Calculated properties

Crystal; Symmetry; Case; Theory; Remark; Result; experiment
NaRuBiSbO6; R3, No. 146; +2.4% (0001) biaxial strain, out-of-plane dimension fixed; HSE06; -; largest local spin magnetic moment μ_spin 0.869 μ_B; -
Cd5ZnSTe5; Pmm2, No. 25; -; Stillinger-Weber (force field); -; V/N 31.4 Å³/atom; -
Y2PdZnO6; R-3; -; DD-RSH-CAM; -; calculated energy band gap 4.33 eV; -
TeO3; R-3c; -0.8% uniaxial strain along [0001]; PET-OMAD-S (machine-learned potential); -; V/N 12.2 Å³/atom; unstrained TeO3 (R-3c): volume 11.27 Å³/atom (diffraction)
CaSF6; C2/m, No. 12; -; r²SCAN; -; "onset of the high-absorption region (α ≥ 10/μm) 4.414 eV; reflectivity R(λ = 589 nm) 7.035 %; index of refraction n for 589 nm light 1.722; extinction coefficient at 589 nm 0.000; index of refraction n for 193 nm light 1.455; extinction coefficient at 193 nm 0.000"; -
B2 CoSi; -; FM; rVV10; -; magnetization M 0.31 μB per atom; -
ZnSnCl6; R-3, No. 148; -; r²SCAN; -; B_0 33 GPa; -
ZrNiGe4; P4/mmm, No. 123; (001) plane strained biaxially by +2%; PBEsol; -; "density of states within about 0.2 eV of the Fermi energy 0.441 states/eV per atom; strain energy 5.078 meV per atom; mean biaxial stress (tension positive) 2.196 GPa"; -
MoPt2; Immm, No. 71; (010) plane strained biaxially by +1%; MEAM (force field); -; V/N 15.0 Å³/atom; unstrained MoPt2 (Immm): volume 15.06 Å³/atom (diffraction)
Ni4Ag; I4/m; -; SevenNet-l3i5 (machine-learned potential); -; B_0 184 GPa; -
Hf2VS2Se4; P-3m1, No. 164; -; LDA; doubtful: it includes the strain energy of another functional's geometry; heat of formation -1.19 eV per atom; -
Cu6Sn; R-3m, No. 166; (10-10) plane strained biaxially by +2.25%; SOGGA; -; "density of states within about 0.2 eV of the Fermi energy 0.297 states/eV per atom; strain energy 3.835 meV per atom; mean biaxial stress (tension positive) 2.132 GPa"; -
Sc2PdSb3; P-4m2, No. 115; (001) plane strained biaxially by +1.5%; PBEsol; -; "density of states within about 0.2 eV of the Fermi energy 0.705 states/eV per atom; mean biaxial stress (tension positive) 1.694 GPa"; -
TiSiO4; Cmmm, No. 65; -; PBEsol; without LO-TO splitting; top zone-centre optical mode 849 1/cm; -
ordered In0.25Al0.75As0.25P0.25Sb0.5; I212121, No. 24; -; MACE-MPA-0 (machine-learned potential); without LO-TO splitting; top zone-centre optical mode 365 1/cm; -
Pb2HgO2Cl2; C2/m; +2.4% biaxial strain in the (010) plane; rev-vdW-DF2; -; "median photon energy hν for optical transitions 5.825 eV; strain energy 3.142 meV per atom; mean biaxial stress (tension positive) 1.088 GPa"; -
CsHfCl3; P63/mmc, No. 194; -; LDA; -; heat of formation -1.95 eV per atom; -
La4Zn3; R-3; -; HSE06; -; calculated energy band gap 0.00 eV; -
ScCuHf2N4; Cmcm; -; r²SCAN; -; effective mass of electrons 0.48 m₀; -
ordered In0.2Ga0.8P0.4As0.6; Imm2, No. 44; -4.5% (001) biaxial strain, out-of-plane dimension fixed; r²SCAN; -; calculated direct band gap 1.494 eV; -
hexagonal CuS; -; -; r²SCAN; -; density of states within about 0.4 eV of the Fermi energy 0.320 states/eV per atom; -
Zr3O; P6322; -1.5% biaxial strain in the (11-20) plane; PBEsol; -; "density of states within about 0.2 eV of the Fermi energy 0.662 states/eV per atom; strain energy 5.828 meV per atom; mean biaxial stress (tension positive) -3.690 GPa"; -
UCdO4; Cmmm, No. 65; +2.4% axial strain in the [001] direction; HSE06; -; calculated direct band gap 3.877 eV; -
Ag3NbS3Te; R3m, No. 160; -; PBEsol; -; m_h* (harmonic average over directions) 0.605 m₀; -